{"compound": "Pd2TeS3", "system": "sheet", "method": "DFT (PBE)", "remark": "doubtful", "electron affinity χ [eV]": 4.1}
{"compound": "tetragonal BaSnF4", "system": "ultrathin sheet, 1 monolayer", "method": "PBE+D3(BJ)", "E_form [eV atom⁻¹]": -3.1}
{"compound": "Pb2SSe", "space_group": "R-3m, #166", "system": "(11-20) face, t_film = 4.2 Å", "method": "DFT (PBEsol)", "surface formation energy [J m-2]": 0.3}
{"compound": "InI3O9", "space_group": "P6_3, #173", "method": "PBEsol+D3(BJ)", "remark": "doubtful: it includes the strain energy of another functional's geometry", "E_form [eV atom⁻¹]": -0.6}
{"compound": "KRb3Ni2O4", "space_group": "Amm2", "method": "DFT (PBE)", "calculated bandgap energy [eV]": 1.0}
{"compound": "SnGeN2", "space_group": "Ima2, #46", "system": "(0 1 0) face, t_film = 3.8 Å", "method": "HSE06+D3(BJ)", "calculated smallest direct gap [eV]": 1.996}
{"compound": "Sc3InAl2N6", "space_group": "P3m1", "system": "neutral N vacancy (site 4 of 6), 48-atom cell", "method": "DFT (PBEsol)", "average nearest-neighbor outward relaxation at the defect site [Å]": 0.020, "maximum host-atom displacement [Å]": 0.073}
{"compound": "wurtzite CdS", "system": "(11-20) face, t_film = 6.2 Å", "method": "LAK", "calculated smallest direct gap [eV]": 2.560, "lab value": "bulk CdS (P63mc): band gap = 2.58 eV (at 1.3 K)"}
{"compound": "MgHfB4", "space_group": "Pmmm, #47", "system": "neutral vacancy on the B sublattice (site 1 of 2), vs. pure elements, 24 atoms/cell", "method": "DFT (PBEsol)", "E_form [eV]": 2.8}
{"compound": "TiCoSi", "space_group": "Pnma, #62", "system": "(0 0 1) face, t_film = 10.3 Å", "method": "DFT (PBE)", "work function Φ [eV]": 3.7}
{"compound": "HfSiC2", "space_group": "P3m1, #156", "system": "(11-20) face, t_film = 5.0 Å", "method": "HSE06@PBE", "calculated smallest direct gap [eV]": 1.312}
{"compound": "Ti3CN2", "space_group": "P-3m1, #164", "system": "neutral vacancy on the Ti sublattice (next to 3 C and 3 N), vs. pure elements, 24 atoms/cell", "method": "DFT (PBE)", "E_form [eV]": 5.3}